[DFT-PBEsol] cubic BaF2, +3% [110] uniaxial strain, lateral dimensions fixed (remark: doubtful): hole effective mass (harmonic mean over directions) = 4.093 m_0
[PET-OMAD-S (machine-learned potential)] CuRh3 (space group Pm-3m): volume = 13.1 Å³/atom
[EAM (force field)] TiWMoNi (space group F-43m): longitudinal sound speed in the polycrystalline material = 5.255 km/s, shear sound speed (polycrystalline) = 2.672 km/s, Debye temperature derived from elastic moduli = 359.2 K
[DFT-PBEsol] Nb (space group Im-3m): B0 = 183 GPa; vs observed: bulk modulus = 170.3 GPa (bcc)
[DFT-PBEsol] chalcopyrite AgInSe2: elastic stiffness constant C44 = 19.85 GPa, isotropic Poisson ratio (VRH) = 0.378, longitudinal sound speed in the polycrystalline material = 3.555 km/s, shear sound speed (polycrystalline) = 1.572 km/s, Debye temperature derived from elastic moduli = 175.4 K; vs observed: longitudinal speed of sound = 3.3 km/s (by ultrasonic resonance interference, on a polycrystal), transverse speed of sound = 1.515 km/s (tetragonal chalcopyrite, ceramic, ultrasonic resonance interference), Debye temperature = 138 K (chalcopyrite, single crystal)
[DFT-PBE] LiF: Voigt–Reuss–Hill shear modulus = 48.75 GPa, VRH-averaged elastic modulus E = 118.6 GPa, elastic stiffness constant C11 = 116.3 GPa, elastic stiffness constant C12 = 46.56 GPa, elastic stiffness constant C44 = 61.05 GPa; vs observed: shear modulus = 45 GPa, Young's modulus = 110 GPa, C11 = 113.6 GPa (295 K), C12 = 45 GPa (single crystal), C44 = 63.64 GPa (NaCl type, single crystal, 298 K)
[MACE-MPA-0 (machine-learned potential)] zinc blende SnGe, (001)-plane biaxial strain: +0.8%: volume = 28.7 Å³/atom
[DFT-PBEsol] BeZnSeTe (space group P3m1): B0 = 63 GPa
[DFT-PBE] hexagonal close-packed Zn: density of states within about 0.2 eV of the Fermi energy = 0.194 states/eV per atom, intraband plasma frequency ωp (isotropic average) = 9.022 eV, in-plane Drude plasma frequency = 8.511 eV, ωp ∥ c = 9.966 eV, (ρλ)_avg over directions = 9.521 10⁻¹⁶ Ω m², ρ0λ within the basal plane = 10.33 10⁻¹⁶ Ω m²; vs observed: plasma energy = 10 eV, plasma energy = 10.01 eV
[DFT-PBE] Zr3TiNi4Sn4 (space group P-43m): hole effective mass (harmonic mean over directions) = 0.693 m_0, Voigt–Reuss–Hill shear modulus = 72.11 GPa, VRH-averaged elastic modulus E = 180.9 GPa, highest phonon frequency at q = 0 for the cell used in the calculation = 233.5 cm-1, isotropic Poisson ratio (VRH) = 0.255, longitudinal sound speed in the polycrystalline material = 5.383 km/s
[PBE0] LiIO3 (space group P63): calculated bandgap = 5.41 eV; vs observed: band gap = 4.37 eV (room-temperature experimental gap)
[non-SCC DFTB (tight binding)] rutile-type SiO2, uniaxial [110] strain of +1%: volume = 7.5 Å³/atom; vs observed: unstrained SiO2 (P42/mnm): volume = 7.76 Å³/atom (diffraction)